Simulation summary

With PBEsol, we obtain for AgNbZr2 (No. 123) a Debye temperature from elastic constants of 253.7 K.
Calculations on CdPb2STe2 (No. 164) with HSE06 yield a cell volume per atom of 29.5 A^3/atom.
With r²SCAN, we obtain for an Al4Mg2Sr3(010) slab (No. 12) (7.2 Å film) (remark: doubtful: it includes the strain energy of another functional's geometry) a surface energy σ of 0.77 J m-2.
With MS-B86bl, we obtain for the (10-10) surface of Ti3Nb3Ge2Si (P-62m) (11.8 Å film) an E_vac − E_F of 3.86 eV.
Calculations on an Al3Ni2Rh(101) slab (No. 123) (13.8 Å film) with r²SCAN yield a DOS near E_F (about ±0.2 eV) of 0.425 states/eV per atom.
In experiments on Fe6Ge6Mg (P6/mmm), the ordered moment is 1.59 μB (for Fe, powder neutron diffraction). Calculations on Fe6Ge6Mg (No. 191) with LDA yield a DOS near E_F (about ±0.4 eV) of 0.716 states/eV per atom, a spin polarization near the Fermi level of -27.66 % and a largest local magnetic moment (spin contribution) of 2.043 μ_B.
Calculations on an Er substitutional on In (site 2 of 2) in ordered In0.4Al0.6N (R3m) (1 out of 6) with PBEsol yield a total spin moment per cell of 3 μ_B and a largest local magnetic moment (spin contribution) of 2.843 μ_B.
With HSE06, we obtain for As substituting for S (next to 1 Hg and 3 Zn) in Cd2HgZn3S6 (P3m1) (1 in 18) (remark: doubtful: the k-mesh, or the interpolation on it, may be too coarse) a computed max. energy gap near E_F of 1.736 eV.
Calculations on a neutral selenium-site vacancy (V_Se) (site 2 of 5) in a sheet of Mo4NbSSe9 (30-atom cell) with PBEsol (remark: doubtful) yield an E_vac − E_F of 5.39 eV.
With r2SCAN+D3(BJ), we obtain for Cl substituting for Se in GeSe2 (C2/m) (1 in 24) an energy of substitution of 0.28 eV.
With SevenNet-l3i5 (machine-learned potential), we obtain for Pt substituting for Hg in stannite Cu2HgGeS4 (I-42m) (1 in 4) an energy of substitution of 0.85 eV.
Calculations on tin substituting for zinc (Sn_Zn) (site 1 of 5) in CuZn15 (No. 187) (1 in 45) with r2SCAN+rVV10 yield a DOS near E_F (about ±0.4 eV) of 0.196 states/eV per atom.